Cd₂Hg₃S₄Se (Imm2)
functional: MACE-MPA-0 (machine-learned potential)
incompressibility: 47 GPa

h-BN, (0001)-plane biaxial strain: -4.5%, cell clamped out of plane
functional: r2SCAN+rVV10
E_strain: 143.4 meV per atom
⟨σ∥⟩ (tension positive): -63.48 GPa

Sn₃Ti₂SSe₉ (P3m1)
functional: rev-vdW-DF2
volume: 24.2 Å³ per atom

SiTe₂ (I4/mcm), at a pressure of 4.5 GPa
functional: MACE-MPA-0 (machine-learned potential)
volume: 24.2 Å³ per atom

Nb₇Mo (P4/mmm), biaxial ε∥ = +0.75%, (110) plane
functional: hybrid DFT (HSE06)
calculated energy band gap: 0.00 eV

β-Ge3N4 (P63/m), +2% biaxial strain in the (11-20) plane
functional: DFT (r2SCAN)
hole eff. mass (directional harmonic avg.): 1.581 m₀
E_strain: 10.47 meV per atom
⟨σ∥⟩ (tension positive): 6.905 GPa

Na₄GaCl₅ (C2/m), biaxial ε∥ = -1%, (001) plane
functional: hybrid DFT (HSE06)
unit-cell edge length a: 13.39 Å
b lattice parameter: 4.000 Å
lattice constant c: 10.07 Å
density ρ: 2.398 g/cm^3
nearest-neighbor distance averaged over all atoms: 2.823 Å
d_min(Cl–first shell): 2.785 Å

A15 V₃Co, under uniaxial strain of -3% in the [001] direction
functional: DFT-PBEsol
volume: 11.9 Å³ per atom

RaN₂ (C2/c)
functional: DFT-PBEsol
volume: 19.4 Å³ per atom

Ta2Mo2AgCu3 (P4mm)
functional: SCAN
D(E) averaged from about 0.2 eV below to about 0.2 eV above EF: 0.780 states/eV per atom

InSbSeTe₂ (R3m)
functional: HSE06+D3(BJ)
calculated min. direct gap: 0.598 eV
median optical excitation energy: 2.665 eV

NiAu₃InBi (P3m1)
functional: PET-OMat-S (machine-learned potential)
E_f: 0.04 eV/atom

ordered MnSn₀.₅Ge₀.₅ (I4mm)
functional: DFT (r2SCAN)
D(E) averaged from about 0.2 eV below to about 0.2 eV above EF: 0.613 states/eV per atom
average Fermi velocity: 1.289 10⁵ m/s

Rb₂CaBr₂I₂ (I4/mmm), at the lattice parameters of Rb₂CaCl₂I₂
functional: PET-MAD-S 1.6 (machine-learned potential)
elastic constant C44: 1.63 GPa
Poisson's ratio (Voigt–Reuss–Hill average): 0.356

infinite-layer CaCuO₂
functional: WC
E_f: -1.83 eV/atom

MnPtNi2 (P4/mmm), on the lattice of MnPtPd2
functional: DFT-PBEsol
magnetic moment per atom: 1.31 μB/atom

L12 VPt₃
functional: DFT (LDA)
D(E) averaged from about 0.2 eV below to about 0.2 eV above EF: 1.067 states/eV per atom
average Fermi velocity: 2.508 10⁵ m/s
degree of spin polarisation around EF: 73.31 %
GH: 128.5 GPa
Hill Young's modulus EH: 336.4 GPa
elastic constant C11: 414.9 GPa

Fe₂Co₇ (P-31m)
functional: MACE-MPA-0 (machine-learned potential)
lowest ω_opt(Γ) (< 0 if imaginary): 90.76 cm^-1

CV2 (Pbcn), +2% uniaxial strain along [100]
functional: DFT-PBEsol
volume: 10.8 Å³ per atom
observed: unstrained CV2 (Pbcn): volume 10.99 Å³/atom (diffraction)

Mn2FePtNi8 (Cm), -1.6% biaxial strain in the (100) plane
functional: DFT-PBEsol
unit-cell edge length a: 8.816 Å
b lattice parameter: 4.950 Å
lattice constant c: 6.048 Å
density ρ: 10.45 g/cm^3
nearest-neighbor distance averaged over all atoms: 2.442 Å
d_min(Pt–first shell): 2.475 Å

ReSnS₂Se₂ (P-3m1)
functional: vdW-DF
calculated energy band gap: 0.00 eV

Fe₇Co₂Al₃ (Cm)
functional: DFT-PBEsol
E_f: -0.20 eV/atom

C7H4Br2Se (P21/m)
functional: r2SCAN+rVV10
E_f: 0.13 eV/atom

AgCu7 (Fm-3m)
functional: EAM (force field)
remark: without LO-TO splitting
maximum zone-center phonon frequency (no LO-TO splitting): 263 cm^-1

SrGaSiH (P3m1)
functional: rev-vdW-DF2
electron effective mass: 0.27 m₀

Sr₂CuNiO₃Se (P4/nmm)
functional: DFT-PBEsol
D(E) averaged from about 0.4 eV below to about 0.4 eV above EF: 0.417 states/eV per atom
degree of spin polarisation around EF: 7.26 %
highest spin moment of any atom: 0.773 μ_B

Ba4Mg3Zn (P4/mmm), +1.2% biaxial strain in the (001) plane
functional: DFT (r2SCAN)
volume: 40.1 Å³ per atom

Mg₅HgS₄Se₂ (P3m1), (11-20)-plane biaxial strain: -4.5%, cell clamped out of plane
functional: MGGAC
hole eff. mass (directional harmonic avg.): 0.625 m₀
median optical excitation energy: 7.910 eV

Cu₂Cr₃VS₈ (R-3m)
functional: hybrid DFT (HSE06)
E_f: -0.90 eV/atom

MgNb₂S₄ (Imm2), at a pressure of 4 GPa
functional: SG4
calculated min. direct gap: 0.473 eV

Fe4Ni5Pt (Amm2)
functional: hybrid DFT (HSE06)
magnetic moment per atom: 1.63 μB/atom

Mg₇Pb (P-6m2)
functional: DFT (r2SCAN)
E_f: -0.02 eV/atom